First-principles data

triclinic AlKSSe (P1) / HSE06 hybrid DFT / average volume per atom 29.3 Å3/atom
rhombohedral Ge3NiPt2 (R3m) / HSE06 hybrid DFT / E_form -0.30 eV atom⁻¹
cubic cesium lead chloride (Pm-3m), +3% uniaxial strain along [110] / PET-OMAD-S (machine-learned potential) / average volume per atom 35.7 Å3/atom; vs experiment: unstrained CsPbCl3 (Pm-3m): volume = 35.22 Å³/atom (diffraction)
rhombohedral silver antimony selenide (R-3m) / DFT (PBEsol) / average volume per atom 22.8 Å3/atom
1T-palladium diselenide (P-3m1), +2.4% uniaxial strain along [0001], other dimensions held / HSE06 hybrid DFT / calculated energy band gap 0.00 eV; vs experiment: unstrained PdSe2 (Pbca): band gap = 0.4 eV (thermal gap)
monoclinic Ge2Y (C2/m) / DFT-LDA / average volume per atom 20.8 Å3/atom
trigonal S3Se2TeTi3 (P3m1) / HSE06+D3(BJ) (remark: doubtful: it includes the strain energy of another functional's geometry) / E_form -1.18 eV atom⁻¹
orthorhombic OP3Zr4 (Cmmm), +1.2% shear strain between [001] and [010] / PET-OMat-S (machine-learned potential) / energy relative to the unstrained structure 0.310 meV per atom / shear stress 0.502 GPa
tetragonal InMg5Pd (P4/mmm) / vdW-DF-C09 / E_form -0.26 eV atom⁻¹
orthorhombic Co2Mn3Ni2Pt (Fmmm) / HSE06 hybrid DFT (remark: doubtful: the cell isn't fully relaxed) / E_form -0.28 eV atom⁻¹
tetragonal Cu2O4Y (I41/a), -1.5% biaxial strain in the (001) plane / DFT (PBEsol) / DOS near E_F (about ±0.4 eV) 0.397 states/eV per atom / spin polarization near the Fermi level 24.51 % / largest single-site spin moment (m_max) 0.226 Bohr magnetons / energy relative to the unstrained structure 4.528 meV per atom / average in-plane normal stress (+ tensile, − compressive) -4.249 GPa
monoclinic Mo3SSe5 (Cm), +0.75% biaxial strain in the (001) plane / HSE06+D3(BJ) / calculated minimum vertical band gap 1.908 eV
rhombohedral ordered Zr0.5Hf0.5O2 (R-3m) / DFT-LDA / average volume per atom 10.5 Å3/atom
tetragonal Cu2Pd3W (P4/mmm) / HSE06 hybrid DFT / DOS near E_F (about ±0.2 eV) 0.410 states/eV per atom
tetragonal Cu2LuO4 (I41/a) / r2SCAN meta-GGA / E_form -1.91 eV atom⁻¹
Fe9Al2Si (P-3m1) / r2SCAN meta-GGA / DOS near E_F (about ±0.4 eV) 0.426 states/eV per atom / spin polarization near the Fermi level -25.15 % / largest single-site spin moment (m_max) 2.588 Bohr magnetons
cubic thallium (Im-3m) / r2SCAN meta-GGA / c44 9.31 GPa / Poisson's ratio ν_H in the Hill approximation 0.407; vs experiment: C44 = 12 GPa (at 523 K, by inelastic neutron scattering); Tl (hexagonal): Poisson's ratio = 0.45 (polycrystal, derived from measured elastic moduli)
rhombohedral Ni3PtS6 (R-3), R-3 order with 50% unlike pairs / PET-OMat-S (machine-learned potential) / bulk elastic modulus 117 GPa
trigonal Al2GeLa2Pb3 (P3m1), -1.6% uniaxial strain along [11-20] / DFT (PBEsol) / DOS near E_F (about ±0.2 eV) 0.545 states/eV per atom / energy relative to the unstrained structure 0.719 meV per atom / applied uniaxial stress (σ > 0 for tension) -0.570 GPa
tetragonal YC2 (I4/mmm), +3.6% shear strain between [100] and [001] / vdW-DF / DOS near E_F (about ±0.2 eV) 0.260 states/eV per atom / Fermi velocity averaged over the Fermi surface 9.119 10⁵ m/s
Ti2SnSiO8 (Imm2) / r2SCAN meta-GGA / E_form -2.80 eV atom⁻¹
GeSb2Te4 (R-3m), +1.5% biaxial strain in the (0001) plane / PET-OMat-S (machine-learned potential) / energy relative to the unstrained structure 1.484 meV per atom / average in-plane normal stress (+ tensile, − compressive) 0.579 GPa
CH7Al3O (P-1) / rVV10 / average volume per atom 13.9 Å3/atom
rhombohedral Al4As4HgSe (R3m) / PET-OMAD-S+D3(BJ) (machine-learned potential) / bulk elastic modulus 69 GPa
RbAg2AuSe2 (C2/m) / r2SCAN meta-GGA / effective mass of electrons 0.38 m₀
monoclinic Al2O7Ti2 (C2/m) / HSE06 hybrid DFT / calculated minimum vertical band gap 4.854 eV
orthorhombic N2Sc4Te3 (Pnma), +1.5% uniaxial strain along [100] / r2SCAN meta-GGA / average volume per atom 22.8 Å3/atom
orthorhombic FeGe4La2Rh (Amm2), +0.75% biaxial strain in the (010) plane / MACE-MPA-0 (machine-learned potential) / average volume per atom 20.7 Å3/atom
CaYB2S6 (R-3) / SevenNet-0 (machine-learned potential) / average volume per atom 23.0 Å3/atom
CoNi5Si6 (Pmm2) / GFN1-xTB (tight binding) (remark: doubtful: it relaxed to a cell whose proportions differ from the given one's by over 8%) / average volume per atom 12.9 Å3/atom
C12H8O2S (C2/c) / GAM / calculated minimum vertical band gap 2.984 eV
rhombohedral Ni6Ti7 (R-3m) / MEAM (force field) / c44 38.00 GPa / Poisson's ratio ν_H in the Hill approximation 0.328 / longitudinal sound velocity v_l (polycrystalline) 5.834 km/s / polycrystalline shear wave velocity 2.951 km/s / elastic Debye temperature θ_D 411.6 K